Calculated properties

Within HSE06@PBE, hexagonal ordered In$_{0.5}$Ga$_{0.5}$Se in P-6m2, no. 187 (+1.6% biaxial strain in the (0001) plane) is found to have a theoretical bandgap of 0.91 eV. Cu2OSe in P-4m2 (+2.25% shear strain between [100] and [001]) was studied in DFT (PBEsol), where its theoretical bandgap equals 0.00 eV. As measured, SiC (P63mc) has a band gap of 2.86 eV (8H, indirect, exciton gap). Within GFN1-xTB (tight binding), 8H-SiC in P63mc is found to have a theoretical bandgap of 2.14 eV. tetragonal ordered Ge$_{0.9}$Si$_{0.1}$ in I-4m2, no. 119 (+0.75% shear strain between [100] and [001]) was studied in r²SCANh (remark: doubtful: the step to a band edge, which was taken from another method's bands, may not hold here), where its theoretical bandgap equals 0.89 eV. Within PBEsol0, trigonal ordered GaTe$_{0.5}$Se$_{0.25}$S$_{0.25}$ in P3m1, no. 156 (+1.2% biaxial strain in the (0001) plane) (remark: doubtful: the step to a band edge, which was taken from another method's bands, may not hold here) is found to have a theoretical bandgap of 1.06 eV. Measurements on Ba2BiTaO6 (R-3) find a band gap of 3.2 eV (film, 40 nm, optical absorption). Within HSE06@PBE, orthorhombic Ba$_{2}$BiTaO$_{6}$ in Pmm2, no. 25 is found to have a theoretical bandgap of 3.00 eV. trigonal InBP$_{2}$ in P-3m1, no. 164 was studied in PBE+D3(BJ), where its theoretical bandgap equals 0.00 eV. Within HSE06@PBE, orthorhombic TaNbO$_{5}$ in Pmn2$_{1}$, no. 31 (-1.5% biaxial strain in the (010) plane) is found to have a theoretical bandgap of 4.22 eV. tetragonal ordered CdS$_{0.4}$Se$_{0.4}$Te$_{0.2}$ in I-4m2, no. 119 (+1.5% biaxial strain in the (100) plane) was studied in r²SCANh, where its theoretical bandgap equals 1.31 eV. CsRb5Au2Ge8 in Pmm2 (-2.4% biaxial strain in the (001) plane, other dimensions held) was studied in PBE0@PBE (remark: doubtful: the step to a band edge, which was taken from another method's bands, may not hold here), where its theoretical bandgap equals 1.92 eV. Within DFT (PBE), orthorhombic TaSiCSn in Pmm2, no. 25 (at 2.5 GPa) is found to have a theoretical bandgap of 0.00 eV. Within HSE06@PBE, tetragonal lanthanum tantalate in I-4m2, no. 119 (+1% uniaxial strain along [110], other dimensions held) is found to have a theoretical bandgap of 4.14 eV. Within GW (G0W0@PBE), GaAlN2 in R-3m (at 6 GPa) is found to have a theoretical bandgap of 3.89 eV. Within hybrid DFT (HSE06), TaSbO5 in P2/m is found to have a theoretical bandgap of 2.50 eV. monoclinic HfPtS$_{4}$ in P2/m, no. 10 (-1% biaxial strain in the (100) plane) was studied in hybrid DFT (HSE06), where its theoretical bandgap equals 1.32 eV. In experiments on unstrained W3Re (A15, Pm-3n), the band gap is 0 eV (a metal, no gap). Within DFT (r2SCAN), W3Re in Immm (+1.6% uniaxial strain along [010], other dimensions held) is found to have a theoretical bandgap of 0.00 eV. Within PBEsol+SOC, WAg in Cmmm is found to have a theoretical bandgap of 0.00 eV. Experiment gives W0.5Mo0.5SSe (alloy, P63/mmc) an optical gap of 1.74 eV (nanostructure, UV-Vis absorbance). hexagonal ordered W$_{0.5}$Mo$_{0.5}$SSe in P-6m2, no. 187 was studied in DFT (LDA), where its theoretical bandgap equals 0.76 eV. rhombohedral Li$_{7}$TaO$_{6}$ in R3, no. 146 (+1.5% uniaxial strain along [1-100]) was studied in HSE06@PBE, where its theoretical bandgap equals 6.35 eV. Within DFT (PBE), RuCo2 in Fm-3m is found to have a theoretical bandgap of 0.00 eV. As measured, unstrained Mg3P2 (Ia-3) has a band gap of 1.6 eV (approximate value). Mg3P2 in Pn-3m (+0.75% biaxial strain in the (111) plane) was studied in HSE06@PBE, where its theoretical bandgap equals 1.75 eV. Experimentally, unstrained PbSnO3 (Fd-3m) has a band gap of 2.8 eV (powder, UV-vis diffuse reflectance). Within hybrid DFT (HSE06), PbSnO3 in Pm-3m (on the lattice of PbTiO3) is found to have a theoretical bandgap of 4.07 eV. Within HSE03, trigonal YGe$_{2}$SbTe$_{5}$ in P3m1, no. 156 (on the lattice of ScGe2SbTe5) is found to have a theoretical bandgap of 0.64 eV. Within GFN1-xTB (tight binding), rhombohedral ordered Sn$_{0.1}$Ge$_{0.2}$Si$_{0.7}$ in R3m, no. 160 (+2.25% biaxial strain in the (0001) plane, other dimensions held) (remark: doubtful: the gap is so narrow that the bands may be crossed or inverted) is found to have a theoretical bandgap of 0.07 eV. CdHgZnS3 in P3m1 (+1% biaxial strain in the (0001) plane) was studied in PBE0@PBE, where its theoretical bandgap equals 2.07 eV. In experiments on In0.5Ga0.5As (alloy, F-43m), the band gap is 0.75 eV. Within HSE06+D3(BJ), trigonal ordered In$_{0.5}$Ga$_{0.5}$As in P3m1, no. 156 is found to have a theoretical bandgap of 0.45 eV. Within DFT (r2SCAN), tetragonal Ni$_{2}$AuSn in P4/mmm, no. 123 (+2.4% biaxial strain in the (001) plane) is found to have a theoretical bandgap of 0.00 eV. Within PW91, trigonal ordered Sn$_{0.375}$Ge$_{0.625}$ in P3m1, no. 156 (+2.25% uniaxial strain along [11-20], other dimensions held) is found to have a theoretical bandgap of 0.00 eV. In the lab, Al0.5In0.5N (alloy, wurtzite, P63mc) shows an optical gap of 2.56 eV (film, sputtered on sapphire, degenerate n-type 10^20-10^21 cm-3, Burstein-Moss shifted). Within HSE06@PBE, rhombohedral ordered Al$_{0.5}$In$_{0.5}$N in R3m, no. 160 is found to have a theoretical bandgap of 1.91 eV. Within B3LYP, Si2GeO6 in C2 (+1.6% biaxial strain in the (001) plane) is found to have a theoretical bandgap of 6.99 eV. Within PBE+D3(BJ), In4TeSeS2 in P3m1 (remark: doubtful: the gap is so narrow that the bands may be crossed or inverted) is found to have a theoretical bandgap of 0.04 eV. Within DFT (PBE), orthorhombic Li$_{2}$SrTaNbO$_{7}$ in Cmcm, no. 63 is found to have a theoretical bandgap of 1.92 eV.